Formula; Space group; System; Method; Remark; Result; experiment
rhombohedral ordered Ge1.5Si1.5N4; R3; biaxial ε∥ = -1.6%, (0001) plane; HSE06@PBE; -; computed energy band gap 4.90 eV; -
tetragonal WTiO5; I4mm; with the lattice vectors of HfWO5; PBE; doubtful; harmonic mean of the directional hole effective masses 1.486 m_0; -
hexagonal close-packed tantalum metal; -; -; PET-OMat-S (machine-learned potential); -; volume 18.8 Å³/atom; Ta (P-421m): volume = 18.41 Å³/atom (diffraction)
trigonal Ta6CN2; P312; -; SevenNet-0 (machine-learned potential); -; min. optical phonon freq. at Γ (imag. as negative) 85.80 cm-1; -
orthorhombic Sn2Nb; Fddd; +1.2% uniaxial deformation along [001]; PBEsol; -; "unit-cell edge length a 5.610 Å; lattice constant b 9.784 Å; unit cell dimension c 19.29 Å; mass per unit volume 8.290 g/cc; mean nearest-neighbour (NN) spacing 2.872 Å; distance from niobium to the closest atom in its first coordination shell 2.821 Å"; "Sn2Nb (Fddd): a = 5.648, b = 9.86, c = 19.127 Å (diffraction, on the paper's own axes); unstrained Sn2Nb (Fddd): density = 8.08 g/cm³"
tetragonal Re2Nb; I4/mmm; -; PBE; -; ΔEf -0.02 eV/atom; -
orthorhombic WVO5; Pmm2; -; PBE; -; maximum distance from V to its first-shell neighbors 1.766 Å; -
LiBS2; R3m; at 8 GPa; SevenNet-l3i5 (machine-learned potential); -; volume 13.3 Å³/atom; -
Rb4AgCl5; Immm; -; PW91; -; effective mass of electrons 0.56 m_0; -
rhombohedral TaLaBa2O6; R-3; -; PBEsol; -; computed energy band gap 3.63 eV; -
monoclinic In4Te2SeS; Cm; -; r2SCAN; -; effective mass of electrons 0.21 m_0; -
rhombohedral CdZnC2O6; R-3; -; PBEsol; -; "mass per unit volume 4.805 g/cc; mean nearest-neighbour (NN) spacing 1.472 Å; unit-cell edge length a 4.791 Å; unit cell dimension c 15.53 Å; average of the 6 shortest interatomic distances from the Zn site 2.095 Å"; -
benitoite (TiBaSi3O9); -; +1% biaxial strain parallel to (10-10), zero out-of-plane strain; PBEsol; -; computed lowest direct bandgap 3.219 eV; -
cubic CoPtSi; F-43m; -; PBEsol; without LO-TO splitting; highest optical phonon frequency at Γ 388 cm-1; -
calcite-type ScBO3; R-3c; -2% biaxial strain in the (11-20) plane; PBE; doubtful; harmonic mean of the directional hole effective masses 1.504 m_0; -
orthorhombic ordered HgSe0.75Te0.25; Pmm2; -; r2SCAN; -; min. optical phonon freq. at Γ (imag. as negative) 14.16 cm-1; -
tetragonal ordered Si0.25Ge0.75; P-4m2; -; r2SCAN+rVV10; -; "elastic tensor component C33 139.0 GPa; elastic tensor component C44 72.34 GPa; VRH Poisson's ratio 0.203; Vickers hardness HV from an empirical formula 8.999 GPa; aggregate compressional wave velocity VP 5.848 km s⁻¹; polycrystalline transverse sound velocity 3.571 km s⁻¹"; -
orthorhombic cobalt monosilicide; Pmmn; -; r2SCAN; -; "density of states within about 0.2 eV of the Fermi energy 0.342 states/eV per atom; average Fermi velocity 4.230 10⁵ m/s; spin polarization near the Fermi level -21.21 %; largest local magnetic moment (spin contribution) 0.669 μ_B"; -
orthorhombic SnSr2S4; Ama2; -; WC; -; computed energy band gap 2.44 eV; -
monoclinic CuAl; P21/m; biaxial ε∥ = +2%, (010) plane; PBEsol; -; "density of states within about 0.2 eV of the Fermi energy 0.223 states/eV per atom; avg. in-plane stress (+ = tension) 3.277 GPa"; -
Zn2Ge2AsP3; C2; at 1.5 GPa; PBEsol; doubtful; effective mass of electrons 0.36 m_0; -
monoclinic Li4GeCO6; C2; pressure: 12 GPa; r2SCAN; doubtful; unit-cell edge length a 9.194 Å; -
trigonal ZrGeSi2O8; P3; pressure: 8 GPa; PBE; doubtful; harmonic mean of the directional hole effective masses 3.073 m_0; -
Bi4SeTe5; -; sheet, +3.6% uniaxial strain in its plane, at right angles to a shortest lattice vector, other dimensions held; PBEsol; -; EA 4.86 eV; -
beta-quartz silicon dioxide; -; -; MACE-MPA-0 (machine-learned potential); -; volume 14.0 Å³/atom; volume = 13.23 Å³/atom (diffraction)
tetragonal strontium titanium oxide; P4mm; biaxial ε∥ = +1.6%, (001) plane; PBE; doubtful: the cell's symmetry or starting geometry may have kept it from a lower structure; volume 12.5 Å³/atom; unstrained SrTiO3 (Pm-3m): volume = 11.85 Å³/atom (diffraction)
NaAgAs; P63/mmc; -; r2SCAN; -; volume 19.4 Å³/atom; -
trigonal ZnCd5O6; P-3m1; biaxial ε∥ = +3%, (0001) plane; CHGNet 0.3.0 (machine-learned potential); -; volume 13.4 Å³/atom; -
PNbS4; I-4; -; PBE; -; volume 27.5 Å³/atom; -
monoclinic ordered Si0.5Ge0.125Sn0.375; P2; shear strain of +0.75% between the [001] and [010] directions; PBEsol; -; computed energy band gap 0.00 eV; -
ScGa3N4; Pm-3m; +1.5% biaxial strain in the (110) plane; PBEsol; "doubtful; without LO-TO splitting"; highest optical phonon frequency at Γ 571 cm-1; -
rhombohedral SnPtLa2O6; R-3; -; r2SCAN+rVV10; -; computed energy band gap 0.00 eV; -